Computed values

trigonal NbWS₂Te₂ (P3m1) / PBE+D3(BJ) / atomic volume 21.2 Å^3/atom
monoclinic Sn₂S₃Te (C2) / DFT-PBE / atomic volume 33.8 Å^3/atom
monoclinic Ge₄S₂TeSe (Pm), (2,2) superlattice / DFT-PBEsol / atomic volume 21.6 Å^3/atom
hexagonal CdZnSe₂ (P6₃mc) / Stillinger-Weber (force field) / atomic volume 25.1 Å^3/atom
orthorhombic MoNiCuIr (Pmmm) / PET-OMat-S (machine-learned potential) / atomic volume 13.2 Å^3/atom
monoclinic HfZrTiSnO₈ (P2), (1,1) superlattice / DFT-PBEsol / atomic volume 13.3 Å^3/atom
rhombohedral NbMo₃ (R-3m) / DFT (LDA) / atomic volume 15.6 Å^3/atom
V (Im-3m) / DFT-PBEsol / atomic volume 13.0 Å^3/atom [measured: volume 13.89 Å³/atom (diffraction)]
trigonal CoNiTe₄ (P-3m1), (1,1) superlattice / DFT-PBEsol / atomic volume 21.7 Å^3/atom
hexagonal HfZrCN (P-6m2), (2,2) superlattice / PET-MAD-S 1.6 (machine-learned potential) / atomic volume 12.3 Å^3/atom
trigonal HfTiSe₂S₂ (P3m1) / PBE+D3(BJ) / atomic volume 21.2 Å^3/atom
tetragonal CuPd (P4/mmm), (3,3) superlattice / DFT-PBE / atomic volume 13.7 Å^3/atom [measured: CuPd (Pm-3m): volume 13.34 Å³/atom (diffraction)]
monoclinic Co₂Ni₂Si₃Ge (Pm) / DFT-PBE / atomic volume 12.3 Å^3/atom
monoclinic Pd₂CoNiGe₂Si₂ (Pm), (1,1) superlattice / MACE-MPA-0 (machine-learned potential) / atomic volume 14.1 Å^3/atom
orthorhombic In₂Ga₂P₂SbAs (Pmm2), (1,1) superlattice / DFT-PBE / atomic volume 26.6 Å^3/atom
Nb2AlC MAX phase (P63/mmc) / DFT-PBE / atomic volume 14.6 Å^3/atom